Simulation summary

β1-Cu3Al in Fm-3m, (110) surface, 4.1 Å film; DFT (LDA); vacuum work function: 4.8 eV
magnesium diiodide (MgI2), neutral antisite Mg on the I sublattice (Mg(I)) in a sheet, 36-atom cell, I-rich; DFT-PBEsol; E_form: 8.2 eV
tetragonal NiCoSi4 in P4/mmm, Fe dopant on a Ni site (Fe(Ni)), 1 in 4; WC; electronic DOS in a window of about ±0.4 eV centered on the Fermi energy: 0.285 states/eV per atom
NiO in R-3m; PBE0; calculated largest eigenvalue gap in the neighborhood of the Fermi level: 5.267 eV; calculated energy gap between occupied and unoccupied states: 5.267 eV; maximum spin magnetic moment on a single atom: 1.645 μB [experiment: band gap = 4.0 eV (powder, O K-edge x-ray emission and absorption), ordered moment = 2 μB (rhombohedral, for Ni, neutron diffraction)]
hexagonal ordered GaTe0.5Se0.5 in P-6m2; DFT (LDA); calculated energy gap between occupied and unoccupied states: 0.027 eV
Rh3Co2Ni in R32; WC (remark: doubtful: it includes the strain energy of another functional's geometry); ΔEf: 0.1 eV per atom
triclinic SnGeSb4Te8 in P-1, neutral antisite Ge on the Sb sublattice (Ge(Sb)) (site 2 of 2), 28-atom cell; DFT-PBE; electronic DOS in a window of about ±0.4 eV centered on the Fermi energy: 0.421 states/eV per atom
monoclinic In4GaB3Al2Sb10 in C2; DFT-r2SCAN; calculated VBM–CBM gap: 0.3 eV